Calculated properties

orthorhombic Cu2O3 (dicopper trioxide) (Fdd2, no. 43)
functional: r2SCAN meta-GGA
calculated band gap: 0.4 eV

BaFeSi4O10 (P4/ncc)
functional: r2SCAN+U
calculated band gap: 3.6 eV

monoclinic InTe2Se (P21/m, no. 11)
functional: r2SCAN+rVV10
calculated band gap: 0.0 eV

rhombohedral Bi2Sb2Te3Se3 (R3m, no. 160)
functional: r2SCAN+rVV10
calculated band gap: 0.4 eV

rhombohedral ZnAgF3 (R-3c, no. 167)
functional: r2SCAN meta-GGA
calculated band gap: 2.2 eV

monoclinic FeCsF3 (C2/c, no. 15)
functional: r2SCAN+U
calculated band gap: 3.4 eV

rhombohedral Ba2N (dibarium nitride) (R-3m, no. 166)
functional: r2SCAN+rVV10
calculated band gap: 0.0 eV
lab value: band gap = 0 eV (metallic, no gap)

Na3VO4·3H2O (R3)
functional: r2SCAN meta-GGA
calculated band gap: 4.4 eV

triclinic MoLi4O5 (P-1, no. 2)
functional: r2SCAN meta-GGA
calculated band gap: 3.1 eV

Cu2CdSnTe2Se2 (Fmm2)
functional: r2SCAN+rVV10
calculated band gap: 0.0 eV

tetragonal HfSr2O4 (P42/ncm, no. 138)
functional: r2SCAN meta-GGA
calculated band gap: 4.4 eV

triclinic ZrHf7O16 (P-1, no. 2)
functional: r2SCAN meta-GGA
calculated band gap: 4.5 eV

monoclinic InTeBr (P21/c, no. 14)
functional: r2SCAN+rVV10
calculated band gap: 2.1 eV

rhombohedral NiSiF6 (nickel fluosilicate) (R-3, no. 148)
functional: r2SCAN+U
calculated band gap: 5.2 eV

SrCa3O4 (Pm-3m)
functional: r2SCAN meta-GGA
calculated band gap: 3.9 eV

rhombohedral CaHfO3 (calcium hafnium oxide) (R-3c, no. 167)
functional: r2SCAN meta-GGA
calculated band gap: 4.8 eV

MnSe2I12 (C2/m)
functional: r2SCAN+U+rVV10
calculated band gap: 0.0 eV

rhombohedral RhMgBa3O6 (R-3c, no. 167)
functional: r2SCAN meta-GGA
calculated band gap: 0.1 eV

monoclinic Ge(SO4)2 (germanium(IV) sulfate) (C2/c, no. 15)
functional: r2SCAN+rVV10
calculated band gap: 4.8 eV

Cu(BF4)F (C2/c)
functional: r2SCAN meta-GGA
calculated band gap: 1.6 eV

BaV4O8 (C2/m)
functional: r2SCAN+U
calculated band gap: 0.5 eV

Cd2P3Cl (C2/c)
functional: r2SCAN meta-GGA
calculated band gap: 1.5 eV
lab value: band gap = 1.87 eV (powder)

La4O4S3 (Amm2)
functional: r2SCAN meta-GGA
calculated band gap: 2.7 eV

YbPdH3 (Pm-3m)
functional: r2SCAN meta-GGA
calculated band gap: 0.0 eV

triclinic Ga2Zn3CdAg2S8 (P1, no. 1)
functional: r2SCAN meta-GGA
calculated band gap: 2.0 eV

cubic TaO (tantalum(II) oxide) (Pm-3m, no. 221)
functional: r2SCAN meta-GGA
calculated band gap: 0.0 eV

monoclinic SnCs2I4Br2 (C2/m, no. 12)
functional: r2SCAN+rVV10
calculated band gap: 0.5 eV
lab value: SnCs2I4Br2 (alloy, Fm-3m): optical gap = 1.4 eV (film, UV-vis-NIR absorption edge)

orthorhombic CoNaRb2F6 (Immm, no. 71)
functional: r2SCAN+U
calculated band gap: 2.5 eV

rhombohedral IrBa4O6 (R-3c, no. 167)
functional: r2SCAN meta-GGA
calculated band gap: 0.4 eV

SrCu2GeS4 (P3221)
functional: r2SCAN meta-GGA
calculated band gap: 1.5 eV
lab value: SrCu2GeS4 (trigonal): band gap = 2.8 eV

pyrochlore terbium tin oxide
functional: r2SCAN meta-GGA
remark: 4f levels left out
calculated band gap: 3.6 eV

monoclinic VCr2S4 (C2/m, no. 12)
functional: r2SCAN meta-GGA
calculated band gap: 0.7 eV